Crystal & Symmetry & System & experimental value & Functional & Remark & Atomic volume [Å³ per atom] \\
\hline
manganese diboride & P6/mmm, No. 191 & - & volume = 7.92 Å³/atom (diffraction) & PBEsol & - & 7.4 \\
LaAu6Si2 & P4/mmm & - & - & SCAN+rVV10 & doubtful: it relaxed to a cell whose proportions differ from the given one's by over 8% & 18.2 \\
wolframite-type scandium tantalate & P2/c, No. 13 & - & - & HSE06 & - & 11.7 \\
HSbTe2 & C2/m, No. 12 & - & - & rev-vdW-DF2 & - & 28.1 \\
CdPbSTe & R3m, No. 160 & pressurized to 1.5 GPa & - & HSE06 & - & 26.4 \\
Al4In2CdLa & P4/mmm, No. 123 & uniaxially strained by +3% along [110] & - & SevenNet-0 (machine-learned potential) & - & 23.7 \\
Co4Ir3 & Immm, No. 71 & - & - & PBEsol & - & 11.9 \\
Zr3MgN & Pm-3m, No. 221 & - & - & SCAN & - & 18.4 \\
Fe3Mn8Nb & P3m1, No. 156 & - & - & SevenNet-0 (machine-learned potential) & - & 11.7 \\
Zr2SC MAX phase & - & - & volume = 15.12 Å³/atom (diffraction) & PBEsol & - & 15.0 \\
VTaSi & P4/nmm, No. 129 & - & - & LAK & - & 14.9 \\
CrSn2Te2F2 & P-4m2, No. 115 & - & - & PBEsol & not the ground state & 22.3 \\
fluorite-type strontium chloride & - & - & volume = 28.30 Å³/atom (diffraction) & rev-vdW-DF2 & - & 28.1 \\
TiCr2AlC2 & P63/mmc & - & - & SevenNet-0 (machine-learned potential) & - & 11.0 \\
MoNb2TaC4 & Cm, No. 8 & - & - & r²SCAN & - & 11.0 \\
C18H14O2Se2 & P-1 & - & - & rVV10 & - & 10.6 \\
Ir4Mg3Si & I4/mmm & - & - & r²SCAN & - & 14.0 \\
Al8Rh2Eu2SiGe3 & I4mm, No. 107 & pressurized to 4 GPa & - & PBEsol & - & 17.4 \\
SnAlCa6O2 & Fm-3m, No. 225 & +3% isotropic strain within the (001) plane & - & PET-MAD-S 1.6 (machine-learned potential) & - & 23.5 \\
InLi3 & I4/mmm, No. 139 & - & - & rev-vdW-DF2 & - & 18.6 \\
MoTa4 & R-3m, No. 166 & - & - & PBEsol & - & 17.1 \\
Re3Eu2B6 & C2/c, No. 15 & - & - & PBE+U & - & 12.5 \\
ZnCaSSe & R3m, No. 160 & - & - & LDA & - & 25.5 \\
face-centered cubic argon & - & - & - & r2SCAN+D3(BJ) & - & 37.1 \\